* BC2N (P2221, no. 17), +1% uniaxial strain parallel to [001]: GW (G0W0@PBE) calculated band gap E_g 3.7 eV [measured: unstrained BC2N (phase not stated): band gap = 2.0 eV]
* Cd3HgTe4 (Pm): HSE06@PBE calculated band gap E_g 0.9 eV [measured: Cd0.75Hg0.25Te (alloy, F-43m): optical gap = 1.03 eV (film, electrodeposited, annealed at 300 C, optical absorption)]
* Li3SrGaTe4 (P-43m, no. 215): GW (G0W0@PBE) calculated band gap E_g 1.8 eV
* W2Mo2SeTe7 (Pm, no. 6), +2% equibiaxial strain in (001): r²SCAN calculated band gap E_g 0.0 eV
* TaWSe2Te2 (P-6m2, no. 187), ε = -3% along [1-100], all other strain components zero: revTPSS calculated band gap E_g 0.0 eV
* SrAl2TiO6 (R32, no. 155): PBE calculated band gap E_g 1.9 eV
* Sr2AlNbO6 (P4/mmm, no. 123): PBE0@PBE calculated band gap E_g 3.2 eV
* Ca4P2O (I4/mmm, no. 139), under +1.12% shear between [001] and [110]: HSE06@PBE calculated band gap E_g 2.2 eV
* MgZnS2 (Cm, no. 8): HSE06@PBE calculated band gap E_g 3.9 eV
* PbSrIr2O6 (P-6m2, no. 187): LDA calculated band gap E_g 0.0 eV
* GeSi15 (P3m1, no. 156): HSE06@PBE calculated band gap E_g 0.9 eV
* beta-Si3N4, under an applied pressure of 6 GPa: r²SCAN calculated band gap E_g 5.1 eV [measured: Si3N4 (amorphous) at ambient pressure: band gap = 5.0 eV (stoichiometric)]
* Sb2SeTe2, sheet, uniaxially strained by +3% along a shortest lattice vector: PBE+D3(BJ) calculated band gap E_g 0.4 eV
* wurtzite SiC, ε = -1.5% along [0001], all other strain components zero: WC calculated band gap E_g 2.2 eV [measured: unstrained SiC (2H, P63mc): band gap = 3.2 eV]
* GeSiN2O (P21, no. 4): HSEsol calculated band gap E_g 5.2 eV
* Ga3AlO6 (R3, no. 146), +2.4% uniaxial strain parallel to [1-100]: PBEsol calculated band gap E_g 3.1 eV [measured: Al0.5Ga1.5O3 (alloy, monoclinic beta, C2/m): band gap = 5.15 eV (film, XPS energy loss onset)]
* hexagonal InGaO3 (P63/mmc): PBE0@PBE calculated band gap E_g 3.9 eV [measured: InGaO3 (β-Ga2O3 type, C2/m): band gap = 3.3 eV (approximate)]
* Al2SeS (P-3m1), on the lattice of Ga2SeS: r2SCAN+D3(BJ) calculated band gap E_g 1.3 eV
* NaFeAs (P4/nmm, no. 129), +1% uniaxial strain parallel to [001]: PBE (remark: doubtful) calculated band gap E_g 0.0 eV
* InGaP2 (P3m1, no. 156), ε = +2% along [0001], all other strain components zero: HSE06@PBE calculated band gap E_g 1.3 eV [measured: unstrained Ga0.5In0.5P (alloy, F-43m): band gap = 1.92 eV (298 K, totally disordered alloy, near 1:1 Ga:In)]
* Ti6IrAu (Pm-3), +3% uniaxial strain along [001]: LDA calculated band gap E_g 0.0 eV
* KZn2BO3Cl2 (R32, no. 155), +0.8% equibiaxial strain in (0001): HSE06@PBE calculated band gap E_g 5.7 eV [measured: unstrained KZn2BO3Cl2 (R32): optical gap = 6.39 eV (UV absorption)]
* Sn2HfRuO6 (P4/mmm, no. 123), under an applied pressure of 4 GPa: revPBE calculated band gap E_g 0.0 eV
* Cd2SnMgO4 (P4mm, no. 99): HSE06 calculated band gap E_g 1.0 eV